Mg3Cd3S3Te2Se in P31m, No. 157, neutral Te_S center, 36-atom simulation cell / DFT-PBE / theoretical widest gap near the Fermi level: 1.131 eV / theoretical gap between filled and empty levels: 1.131 eV
Hf3N4 in I-43d, No. 220, neutral V_N center, 28-atom simulation cell / DFT-r2SCAN (remark: doubtful: the moment doesn't fit the electron count, so bands are partly filled on this k-mesh) / theoretical widest gap near the Fermi level: 1.565 eV / theoretical gap between filled and empty levels: 0.000 eV [measured: undoped Hf3N4 (cubic (c-Hf3N4), I-43d): band gap = 1.8 eV]
ordered In0.2Ga0.4Al0.4N in Cm, No. 8, C_N center (site 5 of 5), 20% C doping / PBE+D3(BJ) / theoretical widest gap near the Fermi level: 0.902 eV / theoretical gap between filled and empty levels: 0.000 eV
Mg2CdZnO4 in P3m1, Cl substituting for O (next to 1 Mg and 3 Zn), 25% Cl / DFT-PBEsol / theoretical widest gap near the Fermi level: 0.273 eV / theoretical gap between filled and empty levels: 0.000 eV
δ-Ga2O3, F_O center, site fraction 1/24 / DFT-r2SCAN / theoretical widest gap near the Fermi level: 2.933 eV / theoretical gap between filled and empty levels: 0.000 eV [measured: undoped Ga2O3 (β, C2/m): band gap = 4.6 eV]
ordered AlP0.5As0.5 in Cm, No. 8, Zn_Al center (next to 1 As and 3 P), in-plane biaxial strain of -3.6%, (11-20) orientation (pseudocubic {110}), 1-in-18 substitution / DFT (LDA) / theoretical widest gap near the Fermi level: 0.720 eV / theoretical gap between filled and empty levels: 0.000 eV
CsAuTe in Pmma, No. 51, -2.4% biaxial strain in the (001) plane / DFT-r2SCAN / theoretical widest gap near the Fermi level: 1.381 eV / theoretical gap between filled and empty levels: 1.381 eV
ordered Li2S0.5Se0.5 in R-3m, No. 166 / PBEsol0 / theoretical widest gap near the Fermi level: 4.476 eV / theoretical gap between filled and empty levels: 4.476 eV
ordered Mg0.5Zn0.5SnO3 in R3, No. 146, neutral Sn_Zn center, 40-atom simulation cell / HSE06@PBE / theoretical widest gap near the Fermi level: 2.615 eV / theoretical gap between filled and empty levels: 1.254 eV
ilmenite-type ZnGeO3 in R-3, neutral Ge vacancy, 40-atom cell / DFT-HSE06 / theoretical widest gap near the Fermi level: 2.301 eV / theoretical gap between filled and empty levels: 0.000 eV / net spin moment of the cell: 4 μB / largest spin moment on one atom: 0.545 μB
willemite-II Si3N4 in I-43d, No. 220, substitutional vanadium impurity at the silicon site, site fraction 1/12 / SCAN / theoretical widest gap near the Fermi level: 0.984 eV / theoretical gap between filled and empty levels: 0.759 eV [measured: undoped Si3N4 (amorphous): band gap = 5.0 eV (stoichiometric)]
Ba2LaTaO6 in R-3, No. 148 / HSE03 / theoretical widest gap near the Fermi level: 4.932 eV / theoretical gap between filled and empty levels: 4.932 eV
ordered GaAl0.5In0.5O3 in R3, No. 146, Pb_In center, site fraction 1/4 / DFT-PBEsol / theoretical widest gap near the Fermi level: 1.331 eV / theoretical gap between filled and empty levels: 0.000 eV
ordered W0.5Mo0.5S2 in P-6m2, No. 187, In_Mo center, site fraction 1/4 / GFN1-xTB (tight binding) (remark: doubtful: it relaxed to a cell whose proportions differ from the given one's by over 8%) / theoretical widest gap near the Fermi level: 0.751 eV / theoretical gap between filled and empty levels: 0.000 eV [measured: undoped W0.5Mo0.5S2 (alloy, P63/mmc): band gap = 1.4 eV (photoluminescence at ambient conditions)]
AlNbO4 in Pbcn, No. 60, N_O center (next to 1 Al and 2 Nb), site fraction 1/32 / DFT-PBEsol (remark: doubtful) / theoretical widest gap near the Fermi level: 1.395 eV
InGa7As8 in P1 / PBEsol+D3 / theoretical widest gap near the Fermi level: 0.314 eV / theoretical gap between filled and empty levels: 0.314 eV
Cd2HgS2Se in P3m1, neutral Hg-on-Cd antisite (next to 4 S), 24-atom cell / DFT-HSE06 / theoretical widest gap near the Fermi level: 0.917 eV / theoretical gap between filled and empty levels: 0.917 eV
ordered Sn0.25Si0.75O2 in Immm, No. 71 / DFT-PBE / theoretical widest gap near the Fermi level: 3.286 eV / theoretical gap between filled and empty levels: 3.286 eV
YSc3AlN5 in Cm, No. 8 / PBE0 / theoretical widest gap near the Fermi level: 1.984 eV / theoretical gap between filled and empty levels: 1.984 eV
Sn3PtSe8 in P2/m, neutral Se vacancy (site 3 of 4), 24-atom cell / optB88-vdW / theoretical widest gap near the Fermi level: 0.334 eV / theoretical gap between filled and empty levels: 0.334 eV
PbGeSi14 in P-42m / HSEsol / theoretical widest gap near the Fermi level: 0.496 eV / theoretical gap between filled and empty levels: 0.496 eV
ZnCr2O4 in I4_1/amd, No. 141, neutral V_Cr center, 28-atom simulation cell / DFT-r2SCAN / theoretical widest gap near the Fermi level: 1.022 eV / theoretical gap between filled and empty levels: 0.328 eV
Ga2AlP3 in P3m1, Si substituting for Ga (site 2 of 2), 25% Si / WC / theoretical widest gap near the Fermi level: 0.430 eV / theoretical gap between filled and empty levels: 0.000 eV
ordered MoS0.5Se1.5 in P3m1, No. 156, W_Mo center (next to 6 Se), site fraction 1/8 / DFT-HSE06 / theoretical widest gap near the Fermi level: 1.191 eV / theoretical gap between filled and empty levels: 1.191 eV
HfO2 in Pca2_1, No. 29, Nb_Hf center, 25% Nb doping / r²SCAN+rVV10 / theoretical widest gap near the Fermi level: 3.105 eV / theoretical gap between filled and empty levels: 0.159 eV [measured: HfO2 (phase not stated): band gap = 6.0 eV (gate dielectric)]
zinc blende SnC / mBJ / theoretical widest gap near the Fermi level: 1.315 eV / theoretical gap between filled and empty levels: 1.315 eV
perovskite KMgH3 / HSE06@PBE / theoretical widest gap near the Fermi level: 3.643 eV / theoretical gap between filled and empty levels: 3.643 eV
ordered PbS0.5Se0.5 in P4/nmm, No. 129 / DFT (LDA) / theoretical widest gap near the Fermi level: 0.307 eV / theoretical gap between filled and empty levels: 0.307 eV [measured: PbS0.5Se0.5 (alloy, Fm-3m): band gap = 0.33 eV (300 K)]
Ga2PAs in P3m1 / DFT-r2SCAN / theoretical widest gap near the Fermi level: 1.153 eV / theoretical gap between filled and empty levels: 1.153 eV [measured: Ga2PAs (alloy, F-43m): band gap = 2.0 eV (300 K)]
WMoSe4 in P-6m2, neutral Se-on-Mo antisite, 24-atom cell / PBE+D3(BJ) (remark: doubtful: the moment doesn't fit the electron count, so bands are partly filled on this k-mesh) / theoretical widest gap near the Fermi level: 0.332 eV / theoretical gap between filled and empty levels: 0.000 eV [measured: Mo0.5W0.5Se2 (monolayer, P63/mmc): optical gap = 1.57 eV (monolayer, 300 K, photoluminescence)]
WSeTe, neutral V_Te center in a sheet, 36-atom simulation cell / DFT-HSE06 / theoretical widest gap near the Fermi level: 1.595 eV / theoretical gap between filled and empty levels: 1.595 eV
InScO3 in P6_3/mmc, No. 194 / DFT-PBE / theoretical widest gap near the Fermi level: 2.281 eV / theoretical gap between filled and empty levels: 2.281 eV